AuAg2Sn [P-6m2]; PBEsol; formation energy from the elements: 0.15 eV per atom
A7 elemental antimony, (0001) plane strained biaxially by +2.4%; PBE+D3; lowest zone-centre optic mode frequency (negative when imaginary): 83.23 cm-1
Cu2CoPtAl4 [Cmmm]; PBEsol; density of electronic states g(E) within roughly 0.2 eV on either side of the Fermi level: 0.368 states/eV per atom; near-EF spin polarization: -18.51 %; max. atomic spin moment ms: 0.513 μB
Mn2FeNi [P4/mmm], -1.5% uniaxial strain along [110]; PBE; a: 2.852 Å; length of lattice vector c: 11.55 Å; density: 7.935 g/cm3; nearest-neighbor distance averaged over all atoms: 2.458 Å; min. Ni–1NN distance: 2.497 Å; longest Ni bond length in the first coordination shell: 2.520 Å
CsRbPb2Br6 [P4/mmm], on the lattice of CsRbPb2Cl6; PBE; calculated minimum vertical band gap: 1.261 eV
CaOsO3 [I4/mcm]; PET-MAD-S 1.6 (machine-learned potential); average volume per atom: 11.6 Å3/atom
ScInN2 [Cm]; PET-MAD-S 1.6+D3(BJ) (machine-learned potential); incompressibility: 200 GPa
TiSiC2 [R3m], +3.6% uniaxial strain parallel to [0001]; PBEsol; strain averaged over the two transverse directions: -0.701 %
Be [P42/mnm]; r2SCAN+D3(BJ); density of electronic states g(E) within roughly 0.2 eV on either side of the Fermi level: 0.085 states/eV per atom
quadruple perovskite Mn7HgO12 [R-3]; PBE+U; average volume per atom: 10.6 Å3/atom
Na4SSe [P4/mmm], (001) in-plane biaxial strain of +2%, no out-of-plane cell relaxation; r2SCAN+D3(BJ) (remark: without LO-TO splitting); ω_max(Γ): 244 cm-1
tetragonal barium titanium oxide; rigid-ion Morse (force field) (remark: doubtful); average volume per atom: 12.8 Å3/atom [measured: volume 12.81 Å³/atom (298 K, diffraction)]
MnFe2Co [P3m1]; PBE; average volume per atom: 10.4 Å3/atom
MnFeNi2 [Cmmm], +2.4% biaxial strain in the (100) plane; PBEsol; magnetic moment per atom: 0.00 Bohr magnetons per atom
HfSnS4 [Cmmm], +1.5% uniaxial strain parallel to [100]; PBEsol; average volume per atom: 22.8 Å3/atom
GaAlB2N4 [Pm]; PET-OMat-S (machine-learned potential); Debye characteristic temperature from elastic data: 888.6 K